Simulation summary

At the PBEsol level, Bi₃Cd₂MnS₆ (space group C2/m, no. 12) (remark: not the ground state) shows a formation energy of -0.32 eV atom⁻¹.
At the r2SCAN level, Fe₈PdPt (space group Cmmm, no. 65) shows an electronic density of states near the Fermi level (within about 0.2 eV) of 0.586 states/eV per atom, a spin polarisation of the electronic states near the Fermi level of -53.68 % and a largest local magnetic moment (spin contribution) of 2.912 Bohr magnetons.
At the HSE06 level, In2Ga3P4As (space group Cm) (at 4 GPa) (remark: doubtful: the k-points may have missed a band edge, or a crossing of bands) shows a calculated band gap E_g of 2.03 eV.
At the PBEsol level, CaYCu4 (space group F-43m) (remark: without LO-TO splitting) shows a highest-frequency Γ mode without LO–TO splitting of 215 1/cm.
At the rev-vdW-DF2 level, C₂F₆S₂Se₆Zn (space group R3̄, no. 148) (under an applied pressure of 2 GPa) shows an electronic density of states near the Fermi level (within about 0.4 eV) of 0.140 states/eV per atom.
At the SevenNet-l3i5 (machine-learned potential) level, Pt₄Se₅Te₃ (space group Pm, no. 6) shows a formation energy of -0.35 eV atom⁻¹.
According to LDA, CGe₄Si₇ (space group P3m1, no. 156) (+1.5% (0001) biaxial strain) has a cell volume per atom of 19.3 Å³ per atom.
At the revTPSS level, beta-Sn (space group I4₁/amd, no. 141) shows an electronic density of states near the Fermi level (within about 0.2 eV) of 0.456 states/eV per atom and a ⟨v_F⟩ of 13.09 10⁵ m/s.
According to HSE06, AlCuNi (space group Imma, no. 74) (under an applied pressure of 6 GPa) has a cell volume per atom of 12.0 Å³ per atom.
At the LC-ωPBE level, Cd₄SSe₂Te (space group Amm2, no. 38) (under an applied pressure of 8 GPa) shows a calculated band gap E_g of 5.85 eV.
At the HSE12s level, Cl₆In₂KTi (space group R3, no. 146) shows a largest local magnetic moment (spin contribution) of 0.961 Bohr magnetons.
At the PBEsol level, AlC₂Cr₂Ti (space group P6₃/mmc, no. 194) (under an applied pressure of 5 GPa) shows an a of 2.850 Å, a unit-cell edge length c of 17.57 Å, a density of 5.452 g/cm3, a nearest-neighbor distance averaged over all atoms of 2.082 Å, a minimum first-shell distance around Al of 2.629 Å and a first-shell Al bond distance (max.) of 2.850 Å. When AlC2Cr2Ti (P63/mmc) at ambient pressure is measured, the density is 5.04 g/cm³ (ceramic). When AlC2Cr2Ti (P63/mmc) at ambient pressure is measured, a = 2.926, c = 17.867 Å (295 K, powder X-ray diffraction).
According to PBEsol+DMFT, PdPt₂Sb₂ (space group R3̄m, no. 166) (under uniaxial strain of -1% in the [112̄0] direction) has a maximum PM-phase persistent d-shell moment of 0.021 Bohr magnetons, a maximum equal-time d-shell moment of 0.710 Bohr magnetons and a quasiparticle mass enhancement 1/Z of 1.007.
According to r2SCAN, Cl₆CsHgTl (space group P312, no. 149) has an electron band mass of 1.03 m_e.
According to LDA, V4Si2CN (space group P-3m1) has an electronic density of states near the Fermi level (within about 0.2 eV) of 0.723 states/eV per atom.
At the SevenNet-l3i5 (machine-learned potential) level, Nb₄O₁₂PbSr (space group P2/m, no. 10) (remark: without LO-TO splitting) shows a highest-frequency Γ mode without LO–TO splitting of 833 1/cm.